## Ta3SiGe4 (space group P-43m)
DFT (PBE) results
formation energy: 0.87 eV per atom

## SnNiPF (space group P4/mmm)
DFT (PBE) results
isotropic aggregate VP: 4.282 km s⁻¹
polycrystalline transverse sound velocity: 2.232 km s⁻¹
Debye temperature from elastic wave velocities: 286.8 K

## Li2NbOsO6 (space group R3)
DFT (PBEsol) results
density of states within about 0.2 eV of the Fermi energy: 0.411 states/eV per atom
electron spin polarization in an energy window around EF: 45.14 %
max. atomic spin moment ms: 1.406 μB

## Ag2S (space group Cmcm), -1.5% (001) biaxial strain
RPBE results
lowest Γ-point phonon frequency excluding acoustic modes (imaginary reported as negative): 35.11 cm⁻¹

## Ge2BiSbTe5 (space group R3m), -1.6% biaxial strain in the (0001) plane
rev-vdW-DF2 results
cell volume per atom: 30.6 Å³/atom

## HfGe2Si3N8 (space group C2)
DFT (r2SCAN) results
cell volume per atom: 10.9 Å³/atom

## Mg2Si (space group Fm-3m)
PBE0@PBE results
calculated band gap: 1.16 eV
lab value: band gap = 0.77 eV (antifluorite, 0 K)

## nevskite (BiSe)
PBE+D3(BJ) results
a-axis lattice constant: 4.221 Å
lattice constant c: 22.64 Å
mass per unit volume: 8.211 g/cm³
average nearest-neighbour interatomic distance: 2.935 Å
minimum Bi–neighbor distance d_min: 2.871 Å
lab value: a = 5.99 Å (298 K), density = 8.4 g/cm³ (hexagonal)

## InAu7O4 (space group C2/m), +1% (100) biaxial strain
DFT (PBE) results
strain energy: 0.226 meV atom⁻¹
average in-plane stress (tensile positive): 0.237 GPa

## Pt
r2SCAN+rVV10 results
cell volume per atom: 15.2 Å³/atom
lab value: volume = 15.09 Å³/atom (diffraction)

## Cs3Bi (space group Fm-3m)
PET-OMat-S (machine-learned potential) results
cell volume per atom: 54.0 Å³/atom

## Mg5HgSTe2Se3 (space group Cm), +2.4% (100) biaxial strain
HSE06@PBE results
calculated band gap: 2.06 eV